Within DFT-r2SCAN, Sc5YN6 [P-3m1, No. 164] is found to have a cell volume per atom of 12 Å³ per atom.
Within DFT (LDA), MoPd4 [I4/m, No. 87] is found to have a cell volume per atom of 14 Å³ per atom.
CrB-type YGe (-3.6% uniaxial strain along [100]) was studied in DFT-HSE06, where its cell volume per atom equals 22 Å³ per atom.
LiCuSc2Se4 [I-42m, No. 121] was studied in PET-OMat-S (machine-learned potential), where its cell volume per atom equals 26 Å³ per atom.
LaCuSnS3 [P21/m, No. 11] was studied in DFT-PBEsol, where its cell volume per atom equals 23 Å³ per atom.
Within r²SCAN+SOC, Cu2GeS3 [Imm2] (-2.25% uniaxial strain along [010]) is found to have a cell volume per atom of 18 Å³ per atom.
CoW [Pm-3m, No. 221] was studied in WC (remark: not the ground state), where its cell volume per atom equals 13 Å³ per atom.
Within DFT-r2SCAN, CaAl2C2 [P-3m1, No. 164] is found to have a cell volume per atom of 13 Å³ per atom.
Pb3Sn2Se5 [R-3m, No. 166] was studied in DFT-PBEsol, where its cell volume per atom equals 28 Å³ per atom.
Measurements on unstrained As2Se3 (P21/c) find a volume of 25.62 Å³/atom (diffraction). Within rVV10, monoclinic As2Se3 [P21/c] (+0.75% biaxial strain in the (010) plane) is found to have a cell volume per atom of 27 Å³ per atom.
Within HSEsol+SOC, Pb4SnSe2Te3 [R3m, No. 160] is found to have a cell volume per atom of 31 Å³ per atom.
Within DFT-r2SCAN, BaBi [P-62m, No. 189] is found to have a cell volume per atom of 46 Å³ per atom.
InAlPSb [Pmm2, No. 25] was studied in DFT-HSE06, where its cell volume per atom equals 27 Å³ per atom.
magnesium selenate [I-4, No. 82] (+1.5% biaxial strain in the (001) plane) was studied in DFT-r2SCAN, where its cell volume per atom equals 19 Å³ per atom.
CaZn2Se3 [P3m1, No. 156] was studied in PET-OMat-S (machine-learned potential), where its cell volume per atom equals 27 Å³ per atom.
BaRaZrSnO6 [F-43m, No. 216] was studied in DFT (LDA), where its cell volume per atom equals 14 Å³ per atom.
Within DFT-r2SCAN, VIrCo [P63/mmc] (+1.5% biaxial strain in the (0001) plane) is found to have a cell volume per atom of 13 Å³ per atom.
Within DFT-r2SCAN, CaSnSe2 [R-3m, No. 166] is found to have a cell volume per atom of 27 Å³ per atom.
Ga3Al2As3P2 [Cm, No. 8] was studied in GFN1-xTB (tight binding), where its cell volume per atom equals 23 Å³ per atom.
Within r²SCAN+rVV10, FeTaF6 [Fm-3m, No. 225] (+1% uniaxial strain along [001]) is found to have a cell volume per atom of 16 Å³ per atom.
In the lab, unstrained NaH2N (Fddd) shows a volume of 11.79 Å³/atom (diffraction). NaH2N [P-421m, No. 113] (-0.5% biaxial strain in the (001) plane) was studied in HSE06+D3, where its cell volume per atom equals 10 Å³ per atom.
OsFeP4 [P2/m, No. 10] was studied in DFT-r2SCAN, where its cell volume per atom equals 14 Å³ per atom.
When Cu3PSe4 (Pmn21) is measured, the volume is 20.39 Å³/atom (diffraction). Within DFT-PBEsol, copper selenophosphate [P-43m, No. 215] is found to have a cell volume per atom of 20 Å³ per atom.
Within PET-OMat-S+D3(BJ) (machine-learned potential), CdZn3S4 [Pmm2] is found to have a cell volume per atom of 21 Å³ per atom.